Computed values

We ran r2SCAN meta-GGA on LaYGa2O6 (I41) and found that its cell volume per atom is 13.0 Å³ per atom.
When TiMnRu2Si2 (#164) is calculated with DFT (PBEsol), the cell volume per atom is 12.3 Å³ per atom.
We ran HSE06 hybrid DFT on Fe2AlVO6 (#146) and found that its cell volume per atom is 9.7 Å³ per atom.
When Hf2PNSe (#160) is calculated with r²SCAN+rVV10, the cell volume per atom is 17.9 Å³ per atom.
We ran r2SCAN meta-GGA on PdHfO2 (#166) and found that its cell volume per atom is 14.2 Å³ per atom.
We ran r2SCAN meta-GGA on Li2BaFeAlAs2P (#59) and found that its cell volume per atom is 19.8 Å³ per atom.
When MnPoO3 (Pnma) is calculated with r²SCAN+U, the cell volume per atom is 13.1 Å³ per atom.
When MgRu5 (#193) is calculated with r2SCAN meta-GGA, the cell volume per atom is 13.9 Å³ per atom.
We ran r2SCAN meta-GGA on half-Heusler ThNiSn and found that its cell volume per atom is 23.5 Å³ per atom. When ThNiSn (F-43m) is measured, the volume is 23.35 Å³/atom (diffraction).
We ran r²SCAN+rVV10 on ScNbOSe2 (#166) and found that its cell volume per atom is 17.4 Å³ per atom.
When SrTiO (#38) is calculated with r2SCAN meta-GGA, the cell volume per atom is 18.5 Å³ per atom.
When CaZn2O3 (#156) is calculated with r2SCAN meta-GGA, the cell volume per atom is 12.5 Å³ per atom.
When Bi4O7 (P-1) is calculated with r2SCAN meta-GGA, the cell volume per atom is 15.6 Å³ per atom. When it is measured, the volume is 15.47 Å³/atom (diffraction).
We ran r2SCAN meta-GGA on Cu5GaO4 (#164) and found that its cell volume per atom is 11.9 Å³ per atom.
We ran r2SCAN meta-GGA on Sc3Ge2 (#51) and found that its cell volume per atom is 20.1 Å³ per atom.
We ran r²SCAN+rVV10 on Mg2WSe5 (#58) and found that its cell volume per atom is 30.1 Å³ per atom.